Simulation summary

- tetragonal Ba2GeO6Sn (space group P4/mmm), -1.2% equibiaxial strain in (001): rigid-ion Morse (force field) V/N 12.9 A^3/atom
- tetragonal V7Zn (space group I4/mmm): DFT (PBEsol) V/N 13.0 A^3/atom
- rhombohedral RuSc4 (space group R-3m): DFT (r2SCAN) V/N 20.9 A^3/atom
- Sn3S2Te (space group Immm): DFT (PBEsol) V/N 26.2 A^3/atom
- CoCu (space group Pm-3m): EAM (force field) V/N 11.7 A^3/atom
- orthorhombic C2N2Te2 (space group P2_12_12_1), under 1 GPa: HSE06+D3 V/N 22.8 A^3/atom
- La2YScO6 (space group P-6m2), -3% uniaxial strain along [0001]: AM05 V/N 19.1 A^3/atom
- monoclinic HfO4V (space group C2/m), +2.4% equibiaxial strain in (001): DFT (PBEsol) V/N 13.2 A^3/atom
- orthorhombic BaNiPb2 (space group Cmcm): DFT (r2SCAN) V/N 28.3 A^3/atom
- trigonal NiPb4 (space group P3_121): hybrid DFT (HSE06) V/N 25.8 A^3/atom
- tetragonal CrO2Sr (space group P4/mmm), +1% equibiaxial strain in (100): hybrid DFT (HSE06) V/N 13.9 A^3/atom
- orthorhombic Be2Cd3Te5 (space group Imm2): PET-OMat-S (machine-learned potential) V/N 30.2 A^3/atom
- P2-type CoNaO2: mBEEF V/N 9.3 A^3/atom
- tetragonal Ni2Si2Zr (space group I4/mmm), -2% equibiaxial strain in (100): HSE12 V/N 13.1 A^3/atom [experimental value: unstrained Ni2Si2Zr (I4/mmm): volume 13.61 Å³/atom (diffraction)]
- orthorhombic Si6VW2 (space group Immm), under 8 GPa: DFT (r2SCAN) V/N 12.7 A^3/atom
- GaIn4P2As3 (space group R3m): DFT (PBEsol) V/N 26.0 A^3/atom
- trigonal MgSSe3Zn3 (space group P3m1): DFT (PBEsol) V/N 22.5 A^3/atom
- δ-AlF6K3: hybrid DFT (HSE06) V/N 16.0 A^3/atom
- tetragonal Al5CuRu4 (space group P4/mmm): MACE-MPA-0 (machine-learned potential) V/N 13.5 A^3/atom
- trigonal CoPt2Si3Ti3 (space group P3m1): DFT (r2SCAN) V/N 16.3 A^3/atom
- monoclinic As2Ta (space group C2/m), +3% axial strain in the [010] direction: DFT (PBEsol) V/N 18.0 A^3/atom
- tetragonal In3LiP2Te2 (space group P-4m2): DFT-LDA V/N 27.8 A^3/atom
- Co4CuAl5 (space group R-3m), +2% biaxial strain in the (0001) plane: DFT (r2SCAN) V/N 11.9 A^3/atom
- orthorhombic B4NPSb2 (space group Pmm2): PET-MAD-S 1.6 (machine-learned potential) V/N 13.2 A^3/atom
- trigonal AgF3Li2 (space group P-3m1), under 1.5 GPa: DFT (PBEsol) V/N 9.7 A^3/atom
- tetragonal BiNNiO (space group P4/nmm), under 12 GPa: PET-OMat-S (machine-learned potential) V/N 12.4 A^3/atom
- cubic GeS (space group Fm-3m), under 2 GPa: DFT-LDA V/N 18.0 A^3/atom [experimental value: GeS (Pnma) at ambient pressure: volume 20.48 Å³/atom (diffraction)]
- TaNi (space group Pm-3m): DFT-LDA V/N 13.7 A^3/atom
- tetragonal AgAlGeS4 (space group I-4): DFT (PBEsol) (remark: doubtful: it relaxed to a cell whose proportions differ from the given one's by over 8%) V/N 21.9 A^3/atom
- monoclinic C4H4N8 (space group P2_1/c): r²SCAN+D3(BJ) V/N 10.1 A^3/atom [experimental value: volume 10.52 Å³/atom (293 K, diffraction)]
- cubic IrRhTa6 (space group Pm-3): DFT (r2SCAN) V/N 17.0 A^3/atom
- monoclinic Al2Ga4N5P (space group Cm), under 4 GPa: DFT (r2SCAN) V/N 12.1 A^3/atom